r²SCAN gives Ba3CoC4 in C2/m a logarithmic volume derivative of the magnetic moment of 0.91 and a K of 39.7 GPa.
r²SCAN gives Ir-193 Moessbauer spectrometry of La3Ir2Ga2 in Pbcm a chemical isomer shift of Ir relative to iridium metal of 1.25 mm/s.
r²SCAN predicts that BaSr2TeO6 in R-3 has a calculated E_g^dir (with SOC) of 4.32 eV.
r²SCAN predicts that HfCoGe2 in P4/nmm has a bulk modulus of 130 GPa.
r2SCAN+rVV10 predicts that Na3CeSn2Se6 in C2/m has a closest Ce–Se contact distance of 2.87 Å, a closest Sn–Se contact distance of 2.90 Å and a closest Na–Se contact distance of 2.99 Å.
r²SCAN predicts that LiLa2InS5 in Cmc21 has an In quadrupolar coupling magnitude of 81.7 MHz and a highest ν_NQR(In) of 13.6 MHz.
r²SCAN gives Mg2Ni in I4/mmm a cell volume per atom of 16.5 Å³ per atom. Experimentally, Mg2Ni (P6222) has a volume of 17.17 Å³/atom (diffraction).
r2SCAN+rVV10 predicts that TlCuThTe3 in Cmcm has an average net Bader charge per Tl atom of 0.54 e, an average net Bader charge per Cu atom of 0.13 e, an average net Bader charge per Th atom of 2.00 e and an average net Bader charge per Te atom of -0.89 e.
r2SCAN+U predicts that CoMnTeO6 in P42nm has a Mn quadrupolar coupling magnitude of 6.07 MHz, a highest ν_NQR(Mn) of 1.80 MHz, an EFG tensor eigenvalue V_zz for Te of -1.54 ×10²¹ V/m² and an EFG asymmetry parameter η at the Te site of 0.67.
r²SCAN predicts that V5AlC2 in Immm has a stiffness matrix element C11 of 377 GPa, a stiffness matrix element C12 of 132 GPa, a stiffness matrix element C13 of 135 GPa, a stiffness matrix element C22 of 422 GPa, a stiffness matrix element C23 of 144 GPa and a stiffness matrix element C33 of 396 GPa.
HSE06 predicts that Cs2ZnPdCl6 in I4/mmm has a calculated minimum direct band gap of 2.72 eV and a calculated band gap with SOC of 2.39 eV.
r2SCAN+rVV10 predicts that HgIn2ICl in C2/m has an avg. Bader vol. (Hg) of 33.4 Å³, an avg. Bader vol. (In) of 27.1 Å³, an avg. Bader vol. (I) of 42.8 Å³ and an avg. Bader vol. (Cl) of 30.5 Å³.
r²SCAN predicts that BaLaCuO3 in Cmcm has an average net Bader charge per Ba atom of 1.52 e, an average net Bader charge per La atom of 2.08 e, an average net Bader charge per Cu atom of 0.43 e and an average net Bader charge per O atom of -1.34 e.
r2SCAN+rVV10 predicts that AgCu2SbTe4 in I-42m has a maximum ρλ over the transport axes of 135 ×10⁻¹⁶ Ω m².
r²SCAN predicts that Sn-119 Moessbauer spectrometry of Cu6FeSnS8 in F-43m has an isomer shift (IS) at the Sn site relative to CaSnO3 or SnO2 of 1.56 mm/s and a tin quadrupole splitting Δ of 0.00 mm/s.
r²SCAN gives Ni3Al7 in Im-3m a partial DOS of Ni 3d states at E_F per eV and Ni atom of 0.22 and a partial DOS of Al 3p states at E_F per eV and Al atom of 0.18.